DFT results

A neutral Al-on-Ti antisite in TiAl (P6̄m2) (Al-rich case, periodic cell with 36 atoms) was studied in PET-OMat-S (machine-learned potential), where its defect formation energy equals -0.92 eV.
ferroelectric orthorhombic ZrO₂ was studied in rigid-ion Morse (force field), where its volume per atom equals 11.4 A^3/atom. As measured, ZrO2 (Pca21) has a volume of 11.28 Å³/atom (diffraction).